Computed values

monoclinic ordered Co$_{2}$Hf$_{0.5}$Zr$_{0.5}$Si$_{2}$ (C2/m) | r2SCAN+rVV10 | density of states N(E) averaged over approximately E$_{F}$ ± 0.2 eV: 0.434 states/eV per atom
monoclinic Ga$_{2}$Ni$_{3}$Sb$_{2}$ (110) surface (C2/m), 7.3 Å slab | PBE | density of states N(E) averaged over approximately E$_{F}$ ± 0.2 eV: 0.506 states/eV per atom
rutile MoO2 (P42/mnm), (001) surface, 4.0 Å film | r2SCAN | density of states N(E) averaged over approximately E$_{F}$ ± 0.2 eV: 0.237 states/eV per atom
B19 TiAu (Pmma) | PBEsol | density of states N(E) averaged over approximately E$_{F}$ ± 0.2 eV: 0.970 states/eV per atom | average v$_{F}$: 3.200 10⁵ m/s | spin polarisation in the vicinity of the Fermi level: 8.34 % | highest spin magnetic moment among all atomic sites: 0.395 μB; vs observed: ordered moment = 0.15 μB (orthorhombic Pmma, for Ti, neutron diffraction)
SrPd2BiP (I4mm) | optB88-vdW | density of states N(E) averaged over approximately E$_{F}$ ± 0.2 eV: 0.439 states/eV per atom
monoclinic Mo$_{2}$Nb$_{2}$W$_{3}$ (001) surface (C2/m), 14.0 Å slab | PBEsol | density of states N(E) averaged over approximately E$_{F}$ ± 0.2 eV: 0.706 states/eV per atom
tetragonal CaMnSi (P4/nmm) | PBE | density of states N(E) averaged over approximately E$_{F}$ ± 0.2 eV: 0.730 states/eV per atom | spin polarisation in the vicinity of the Fermi level: -15.60 % | highest spin magnetic moment among all atomic sites: 2.111 μB; vs observed: ordered moment = 2.84 μB (powder, for Mn, neutron diffraction)
tetragonal SbSn (I$\bar{4}$m2) | PBEsol | density of states N(E) averaged over approximately E$_{F}$ ± 0.2 eV: 0.513 states/eV per atom